Calculated properties

C54 titanium disilicide(001), 12.7 Å thin film
functional: PBEsol
surface formation energy: 2.14 J/m²

trigonal B<sub>3</sub>N<sub>2</sub>P (P3m1), S-for-P substitution, substitution level 1/4
functional: r2SCAN+rVV10
density of electronic states g(E) within roughly 0.4 eV on either side of the Fermi level: 0.085 states/eV per atom

trigonal Ga<sub>2</sub>AlN<sub>3</sub> (P3m1), Sn-for-Ga substitution (site 3 of 4), substitution level 1/16
functional: LDA
lattice parameter a: 3.148 Å
lattice constant c: 15.37 Å
average distance from the dopant site to its 4 nearest neighbors: 2.070 Å
per-atom volume change ΔV/V<sub>0</sub>: 1.996 %

trigonal ordered Sn<sub>0.25</sub>Si<sub>0.25</sub>Ge<sub>0.5</sub> (P3m1), Nb-for-Sn substitution, 1-in-9 doping, with +2% equibiaxial strain parallel to (0001)
functional: LDA
density of electronic states g(E) within roughly 0.4 eV on either side of the Fermi level: 0.187 states/eV per atom

α′-CoFe(110), 6.0 Å thin film
functional: PBE
workfunction: 4.83 eV

calcium monotelluride, (110) thin film, around 9 Å in thickness
functional: vdW-DF-cx
calculated lowest direct bandgap: 1.974 eV

tetragonal Pb<sub>4</sub>Al<sub>2</sub>TaNbO<sub>12</sub> (I4/mmm), neutral native Al interstitial, 40 atoms per supercell
functional: r2SCAN
remark: doubtful
cell spin magnetic moment: 0.111 Bohr magnetons
maximum local spin moment: 0.020 Bohr magnetons

half-Heusler NiMnSb(110) (F-43m), 4.1 Å thin film
functional: PBEsol
workfunction: 4.46 eV

rhombohedral Si<sub>2</sub>CGe (R3m)
functional: PBE+D3(BJ)
density of electronic states g(E) within roughly 0.4 eV on either side of the Fermi level: 0.155 states/eV per atom

rhombohedral RbYS<sub>2</sub> (R-3m)
functional: HSE06@PBE
calculated electronic band gap: 3.38 eV
observed: RbYS2 (R-3m): band gap = 4.04 eV (doped, band edge in photoluminescence excitation)

rhombohedral PbSnSTe (R3m)
functional: PBE0
calculated largest spacing between adjacent energy levels near the Fermi level: 1.239 eV
calculated energy gap between occupied and unoccupied states: 1.239 eV

cubic carbon(110) (Fd-3m), hydrogen-terminated film, 20.1 Å thick
functional: PBEsol
ionization energy: 2.95 eV

wurtzite cadmium(II) selenide(10-10), 7.5 Å thin film
functional: HSE06@PBE
electron affinity χ: 4.11 eV
observed: CdSe (wurtzite, P63mc): electron affinity = 4.95 eV (300 K)

hexagonal ordered Na<sub>0.75</sub>Li<sub>0.25</sub>S(11-20) (P-6m2), 10.8 Å thin film
functional: PBEsol
average distance from each atom to its closest neighbor: 2.421 Å
separation of the film's two opposite outermost atomic planes: 9.017 Å
min. internuclear distance: 2.145 Å

hexagonal SrAlSi(11-20) (P-6m2), 8.5 Å thin film
functional: PBEsol
density of electronic states g(E) within roughly 0.2 eV on either side of the Fermi level: 0.498 states/eV per atom

rhombohedral gallium monotelluride (R3m), nanosheet, thickness of 3 layers
functional: HSE06@PBE
remark: doubtful
electron affinity χ: 3.77 eV

monoclinic lanthanum orthotantalate(010) (C2/c), 17.1 Å thin film
functional: PBE0@PBE
calculated lowest direct bandgap: 6.476 eV

trigonal zinc silicon nitride(11-20) (P3m1), 4.6 Å thin film
functional: PBEsol
calculated electronic band gap: 1.17 eV

cotunnite-type calcium dihydride (Pnma), Sc-for-Ca substitution, substitution level 1/8
functional: r2SCAN
lattice parameter a: 5.797 Å
length of lattice vector b: 3.528 Å
lattice constant c: 6.674 Å
average distance from the dopant site to its 9 nearest neighbors: 2.196 Å
per-atom volume change ΔV/V<sub>0</sub>: -3.913 %

trigonal trimagnesium diphosphide(11-20) (P-3m1), 12.4 Å thin film
functional: LAK
electron affinity χ: 2.90 eV

zinc-blende boron monophosphide(110), 4.8 Å thin film
functional: PBEsol
workfunction: 5.86 eV

rhombohedral LuScPt<sub>2</sub>Bi<sub>2</sub> (R3m), Ag-for-Pt substitution (next to 4 Bi, 3 Lu and 1 Sc), substitution level 1/8
functional: PBE
remark: doubtful
density of electronic states g(E) within roughly 0.4 eV on either side of the Fermi level: 0.204 states/eV per atom

triclinic Na<sub>4</sub>CuPdF<sub>8</sub> (P-1)
functional: r2SCAN+rVV10
calculated largest spacing between adjacent energy levels near the Fermi level: 1.709 eV
calculated energy gap between occupied and unoccupied states: 1.226 eV

ordered GeTe0.5S0.5Se, atomically thin sheet
functional: PBE
remark: doubtful
mixing enthalpy ΔH<sub>mix</sub> with respect to GeSSe and GeTeSe in the same 2D structure: 13.11 meV atom⁻¹